{"formula": "tetragonal AlGaCu2Te4", "sg": "I-4, tetragonal", "xc": "HSE06+D3", "calculated minimum vertical gap between the valence and conduction bands [eV]": 1.89, "calculated fundamental gap including spin–orbit effects [eV]": 1.50, "crystallographic density D_x [g/cm3]": 5.80, "E_hull (compound itself excluded from the hull) [meV/atom]": 0, "experimental value": "AlGaCu2Te4 (alloy, I-42d): band gap = 1.45 eV (nanostructure), band gap = 1.42 eV (nanostructure)"}
{"formula": "triclinic W2CuErO8", "sg": "P-1, triclinic", "xc": "HSE06", "remark": "4f levels left out", "calculated minimum vertical gap between the valence and conduction bands [eV]": 2.72, "calculated fundamental gap including spin–orbit effects [eV]": 2.50}
{"formula": "rhombohedral SnBi2Se4", "sg": "R-3m, rhombohedral", "xc": "HSE06", "calculated minimum vertical gap between the valence and conduction bands [eV]": 0.94, "calculated fundamental gap including spin–orbit effects [eV]": 0.34}
{"formula": "ZrH2As2O6", "sg": "P-3m1", "xc": "HSE06", "calculated minimum vertical gap between the valence and conduction bands [eV]": 6.09}
{"formula": "MgCd4Te5", "sg": "I-4", "xc": "HSE06", "calculated minimum vertical gap between the valence and conduction bands [eV]": 1.93, "calculated fundamental gap including spin–orbit effects [eV]": 1.63}
{"formula": "tetragonal Zn2GeTe4", "sg": "I-4, tetragonal", "xc": "r2SCAN+rVV10", "calculated minimum vertical gap between the valence and conduction bands [eV]": 0.76}
{"formula": "orthorhombic Ti2CaBaO6", "sg": "Amm2, orthorhombic", "xc": "HSE06", "calculated minimum vertical gap between the valence and conduction bands [eV]": 3.97}
{"formula": "CsNaSe", "sg": "P4/nmm", "xc": "HSE06", "calculated minimum vertical gap between the valence and conduction bands [eV]": 3.10}